Calculated properties

We ran rev-vdW-DF2 on PdLi2Br6 (R-3, #148) and found that its electron effective mass m* is 1.27 m0.
When Al6N4PAs (P3m1) is calculated with GGA-PBEsol (remark: without LO-TO splitting), the highest phonon wavenumber at q = 0 (without LO–TO splitting) is 765 cm⁻¹.
We ran LDA on Ti2ZrPb3O9 (Cm, #8) (remark: doubtful: it includes the strain energy of another functional's geometry) and found that its formation energy per atom is -2.66 eV atom⁻¹.
When CsIO3 (R3m, #160) (biaxial ε∥ = -2.4%, (0001) plane) is calculated with mBJ, the electron effective mass m* is 0.59 m0.
When Sc2C (P-3m1, #164) (at a pressure of 16 GPa) is calculated with r²SCAN, the (V − V0)/V0 is -14.01 %.
When B8 AlAs is calculated with BLYP, the density of states within about 0.2 eV of the Fermi energy is 0.254 states/eV per atom and the mean magnitude of the group velocity on the Fermi surface is 5.722 10⁵ m/s.
We ran r²SCAN on AlPt2Pd (P4/mmm, #123) and found that its second-order elastic constant C13 is 187.5 GPa, its second-order elastic constant C33 is 293.5 GPa, its second-order elastic constant C44 is 106.8 GPa, its Poisson's ratio (Voigt–Reuss–Hill average) is 0.334, its longitudinal sound velocity vl (polycrystalline) is 4.776 km/s and its polycrystalline transverse sound velocity is 2.385 km/s.
We ran PET-OMAD-S (machine-learned potential) on AuRbH2S2 (Pm, #6) and found that its atomic volume is 21.1 Å3/atom.
We ran LDA on CoSr2PO6 (Fm-3m, #225) and found that its calculated bandgap is 0.00 eV.
When NiCo2Fe5 (I4/mmm, #139) is calculated with r²SCAN, the atomic volume is 11.5 Å3/atom.
When MgO (Fm-3m) is calculated with SevenNet-l3i5 (machine-learned potential), the isotropic shear modulus μ (Hill approximation) is 99.48 GPa, the Young's modulus (Voigt–Reuss–Hill average) is 239.4 GPa, the second-order elastic constant C11 is 240.3 GPa, the second-order elastic constant C12 is 81.47 GPa, the second-order elastic constant C44 is 115.6 GPa and the Poisson's ratio (Voigt–Reuss–Hill average) is 0.203. In the lab, MgO (Fm-3m) shows a shear modulus of 130 GPa (periclase, 298 K), a Young's modulus of 303.4 GPa (ceramic), a C11 of 294 GPa (periclase, single crystal, 298 K), a C12 of 96.5 GPa (rock salt, single crystal, 293 K), a C44 of 155.8 GPa (cubic, single crystal, 298 K) and a Poisson's ratio of 0.18 (cubic).
We ran r²SCAN on GaAgU (P63/mmc, #194) and found that its density of states within about 0.2 eV of the Fermi energy is 0.691 states/eV per atom, its spin polarization near the Fermi level is 43.94 % and its largest atomic spin magnetic moment is 2.933 μB.
We ran HSE on NaAlS2 (I-42d) and found that its atomic volume is 22.7 Å3/atom.
We ran GGA-PBEsol on Au2La3 (R-3c, #167) and found that its formation energy per atom is -0.53 eV atom⁻¹.
We ran GGA-PBEsol on HfPbS3 (R-3c, #167) and found that its calculated bandgap is 1.19 eV.
When CeNa2N2 (P-3m1, #164) is calculated with GGA-PBEsol, the formation energy per atom is -0.66 eV atom⁻¹.
When In3MgRh (Pm-3m, #221) is calculated with r²SCAN, the atomic volume is 26.8 Å3/atom.
We ran PET-MAD-S 1.6 (machine-learned potential) on In4As3Sb (R3m, #160) and found that its atomic volume is 29.9 Å3/atom.
We ran GGA-PBEsol on Zn2MnSrBaAs2O2 (I4mm, #107) (biaxial ε∥ = -0.5%, (001) plane) and found that its atomic volume is 17.8 Å3/atom.
We ran r²SCAN on Zr2Si3C2Ge3 (R3m, #160) and found that its formation energy per atom is 0.18 eV atom⁻¹.
We ran GGA-PBEsol on BiBa (P-6m2, #187) and found that its formation energy per atom is -0.88 eV atom⁻¹.
When HfO2 (Pbcn, #60) (+1.5% strain along the [001] axis, no transverse cell relaxation) is calculated with evGW@r2SCAN, the calculated lowest direct bandgap is 7.288 eV. Experimentally, unstrained HfO2 (monoclinic, P21/c) has a smallest direct gap of 5.61 eV (powder, 300 K, diffuse reflectance).
We ran r²SCAN on BiInCsH (P3m1, #156) (remark: doubtful: the gap is so narrow that the bands may be inverted) and found that its directionally averaged hole effective mass (harmonic mean) is 0.057 m0.
When CTe2 (Cmce, #64) (at a pressure of 4 GPa) is calculated with r2SCAN+D3(BJ), the density of states within about 0.2 eV of the Fermi energy is 0.141 states/eV per atom.
When CoPtZrHf (F-43m, #216) is calculated with GGA-PBEsol, the lowest optical phonon frequency at Γ (imaginary shown as negative) is 39.90 cm⁻¹.
When ZrCdSi2O7 (C2, #5) is calculated with optB86b-vdW (remark: doubtful: it includes the strain energy of another functional's geometry), the formation energy per atom is -2.85 eV atom⁻¹.
We ran r²SCAN on Al6CuCoPt4 (I4/mmm, #139) (biaxial ε∥ = -1%, (001) plane) and found that its a is 4.267 angstrom, its c-axis lattice parameter is 17.91 angstrom, its ρ is 10.84 g/cc, its mean distance to the closest neighbouring atom is 2.562 angstrom, its d_min(Al–first shell) is 2.535 angstrom and its first-shell Al bond distance (max.) is 3.108 angstrom.
When Ni2CuSb (P4/mmm) is calculated with TPSS, the calculated bandgap is 0.00 eV.
When LiBa4Nb3O12 (Im-3m) is calculated with mBJ, the electron effective mass m* is 1.10 m0.
When BeCAs2 (I-42d, #122) is calculated with LDA, the calculated bandgap is 0.00 eV.
When In3Te4 (R-3m) (+6.75% shear strain between [11-20] and [0001]) is calculated with HSE06+D3(BJ), the density of states within about 0.2 eV of the Fermi energy is 0.189 states/eV per atom, the elastic strain energy is 8.078 meV per atom and the shear stress τ is 1.254 GPa.
We ran r²SCAN on beta-Li3TaO4 (C2/c) (at 5 GPa) (remark: doubtful) and found that its directionally averaged hole effective mass (harmonic mean) is 1.805 m0.